{"formula": "LiCuIn₂S₄", "sg": "I4̄", "xc": "TASK", "theoretical energy gap [eV]": 1.87}
{"formula": "AlP3O9", "sg": "Cc", "xc": "r²SCAN+rVV10", "E_form [eV per atom]": -2.58}
{"formula": "MgOsO₄", "sg": "Cmmm", "xc": "DFT-r2SCAN", "volume per atom [Å³/atom]": 10.8}
{"formula": "CuIn₃P₂S₂", "sg": "P4̄m2", "xc": "DFT-HSE06", "theoretical energy gap [eV]": 1.06}
{"formula": "P2Br4", "sg": "P-1", "xc": "r²SCAN+D4", "E_form [eV per atom]": -0.34}
{"formula": "C₆H₅N₃", "sg": "P2₁/c", "xc": "DFT-HSE06", "theoretical energy gap [eV]": 4.71}
{"formula": "Mg₂NbN₃", "sg": "P2₁/c", "xc": "DFT-HSE06", "theoretical energy gap [eV]": 2.22}
{"formula": "CrV3O6", "sg": "P1", "xc": "r²SCAN+U", "volume per atom [Å³/atom]": 10.0}
{"formula": "MnNbOF₅·4H₂O", "sg": "P2₁", "case": "(010) facet", "xc": "r²SCAN+rVV10", "surface energy γ [J/m²]": 0.20}
{"formula": "RbBaP3O9·3H2O", "sg": "P-1", "xc": "r²SCAN0", "net magnetization [μB per atom]": 0.00}
{"formula": "AgCd₂GaS₄", "sg": "Pmn2₁", "xc": "r²SCAN+rVV10", "E_form [eV per atom]": -0.71}
{"formula": "MoZnAl₂", "sg": "I4̄m2", "xc": "DFT-r2SCAN", "elastic shear modulus [GPa]": 112, "modulus of elasticity [GPa]": 269}
{"formula": "Sr₅Nb₄O₁₅", "sg": "P3̄c1", "expt.": "volume = 13.30 Å³/atom (293 K, diffraction)", "xc": "DFT-HSE06", "volume per atom [Å³/atom]": 13.3}
{"formula": "AgZn₂GaSe₄", "sg": "I4̄2m", "xc": "r²SCAN+rVV10", "E_form [eV per atom]": -0.66}
{"formula": "LiMgPdSn-type VFeCoAl", "xc": "DFT-r2SCAN", "mass per unit volume [g/cc]": 6.80, "decomposition energy (negative if stable) [meV atom⁻¹]": 11, "E_coh per atom [eV per atom]": 4.75, "total DOS at the Fermi energy [per eV per atom]": 0.35}
{"formula": "Lu2Co2I", "sg": "P63/mmc", "xc": "DFT-r2SCAN", "elastic shear modulus [GPa]": 30, "modulus of elasticity [GPa]": 78}